First-principles data

Formula  Symmetry  Case  Functional  Remark  Result  experimental value
orthorhombic ordered Ge₀.₇₅Si₀.₂₅O₂  Cmmm  +1.5% (001) biaxial strain, out-of-plane dimension fixed  r2SCAN  -  hole mass (harmonic mean over directions) 1.336 m_e; energy relative to the unstrained cell 6.019 meV/atom; mean in-plane stress, positive in tension 7.482 GPa  -
Bi₂Te₃  -  isolated sheet  HSE06@PBE  -  calculated band gap 1.39 eV  -
hcp Mg  P6₃/mmc  under an applied pressure of 2 GPa  MACE-MPA-0 (machine-learned potential)  -  lowest optical phonon at the zone centre (negative if imaginary) 127.2 cm⁻¹  -
K4HgCS  R3m  -2% biaxial strain in the (0001) plane  PBEsol  -  lattice constant a 5.265 Å; lattice constant c 25.29 Å; density 3.291 g/cm³; mean distance to the nearest neighbour 2.680 Å; shortest distance from Hg to its first shell of neighbours 1.998 Å; longest distance from Hg to its first shell of neighbours 1.998 Å  -
Ba2OsAlO6  Fm-3m  -  r2SCAN  not the ground state  longitudinal speed of sound in a polycrystal 6.325 km/s; transverse speed of sound in a polycrystal 3.581 km/s; elastic Debye temperature 512.4 K  -
trigonal HfS₂  P-3m1  cell parameters taken from HfSe₂  PBE+D3(BJ)  -  calculated band gap 1.29 eV  unstrained HfS2 (1T octahedral layered, P-3m1): band gap 1.96 eV
YIn2Cu3O6  C2/m  +2.4% uniaxial strain along [001]  HSE06  -  calculated band gap 2.33 eV  -
orthorhombic LiMgN  -  (100) biaxial strain, ε = -1.5%  PET-MAD-S 1.6 (machine-learned potential)  -  volume 10.0 Å³ per atom  -